Crystal & Space group & Case & Theory & Atomic volume [A^3/atom] & measured \\
\hline
Co$_{2}$PdAl$_{3}$ & P-3m1 & - & vdW-DF2 & 13.3 & - \\
CaO & F-43m & - & r²SCAN & 17.7 & CaO (Fm-3m): volume 13.91 Å³/atom (diffraction) \\
KNa$_{4}$CuO$_{2}$Se & P4/mmm & -1.5% uniaxial strain parallel to [001] & r²SCAN+rVV10 & 20.2 & - \\
cubic ZnO$_{2}$ & - & - & r²SCAN & 9.7 & - \\
MnSb$_{2}$ & Pnnm & - & PET-OMat-S (machine-learned potential) & 20.9 & - \\
ordered AlP$_{0.5}$As$_{0.5}$ & P-4m2 & - & GFN1-xTB (tight binding) & 21.5 & - \\
Lu3ScSe3O4 & Amm2 & - & GGA-PBEsol & 16.2 & - \\
TaRu2Si & P4/mmm & - & PET-OMAD-S (machine-learned potential) & 13.8 & - \\
La$_{2}$IrCuC & P4/mmm & - & r²SCAN & 21.9 & - \\
HfHgS2 & R-3m & - & PET-OMAD-S (machine-learned potential) & 25.4 & - \\
NbPdGe & I4mm & - & AM05 & 15.4 & - \\
NaAg$_{2}$ScCl$_{6}$ & R-3 & - & r²SCAN & 23.9 & - \\
Cs$_{2}$H$_{2}$FCl$_{3}$ & Fmm2 & - & GGA-PBEsol & 27.2 & - \\
Al5P3Sb2 & R3m & - & HISS+SOC & 23.5 & - \\
LiAgCu & Imm2 & - & SevenNet-l3i5 (machine-learned potential) & 14.7 & - \\
InGa$_{7}$Se$_{6}$S$_{2}$ & P3m1 & +2% uniaxial strain parallel to [11-20] & HSE06+D3(BJ) & 23.6 & - \\